Computed values

formula, space group, system, expt., method, remark, E_f [eV per atom]
Ni6In2Sn3Sb, "Pmm2, no. 25", -, -, LDA, -, -0.28
Fe2RuB3, R32, -, -, RPA@r2SCAN, -, -0.10
Ca2Ru3O8, C2/m, -, -, r²SCAN, -, -1.81
Ba2Pd2Se3S, Pm, -, -, WC, -, -1.27
La3Bi2Se, "P-3m1, no. 164", -, -, r2SCAN-L, doubtful: it includes the strain energy of another functional's geometry, -1.51
VSnS4, "Pmn2_1, no. 31", "atomically thin sheet, 1 layer", -, r2SCAN+rVV10, -, -0.70
CaPb3Ag4Bi4, "Cm, no. 8", -, -, r²SCAN, doubtful: it includes the strain energy of another functional's geometry, -0.10
SrScAgSSe2, "Cmcm, no. 63", -, -, PBEsol, -, -1.48
Ba2CaUO6, P21/c, -, "Ba2CaUO6 (perovskite type): formation enthalpy -3295.8 kJ/mol, or -3.4159 eV/atom (298.15 K, solution calorimetry)", SevenNet-l3i5 (machine-learned potential), -, -3.14
Sb2SnTe5, P1, -, -, rev-vdW-DF2, -, 0.01
In2Sn7, "P-31m, no. 162", -, -, PBEsol, -, -0.01
K2LiInAs2, Cmce, -, -, r²SCAN, -, -0.73
As7P, "P1, no. 1", -, -, HSE06+D3(BJ), doubtful: it includes the strain energy of another functional's geometry, 0.06
Zr2WTiTe8, C2/m, -, -, optB86b-vdW, doubtful: it includes the strain energy of another functional's geometry, -0.56
La5Ir2Zn5, "C2/m, no. 12", -, -, PET-OMat-S (machine-learned potential), -, -0.47
PdIn, "C2/m, no. 12", -, "PdIn (Pm-3m): formation enthalpy -122.8 kJ/mol (powder, 320 K, liquid-tin solution calorimetry)", PET-OMAD-S (machine-learned potential), -, -0.52
SnGeCSi5, P222, -, -, PBEsol, -, 0.30
CaAu5Ga2, "Immm, no. 71", -, -, r2SCAN-L, doubtful: it includes the strain energy of another functional's geometry, -0.35
Hf3NbAl2, "P-3m1, no. 164", -, -, HSE06, doubtful: it includes the strain energy of another functional's geometry, -0.32
chalcopyrite-type ZnGeP2, -, -, formation enthalpy -96.7 kJ/mol, r²SCAN, -, -0.29
Sc3RhGaAl2Sn2, "Amm2, no. 38", -, -, LAK, doubtful: it includes the strain energy of another functional's geometry, -0.63
Hf2ZrIr9, "P4/mmm, no. 123", -, -, SCAN, doubtful: it includes the strain energy of another functional's geometry, -0.89
Cd3Hg2Te5, "Imm2, no. 44", -, -, r²SCAN, -, -0.42
Mg4Cd6SeS3Te6, C2, -, -, PBEsol, -, -0.62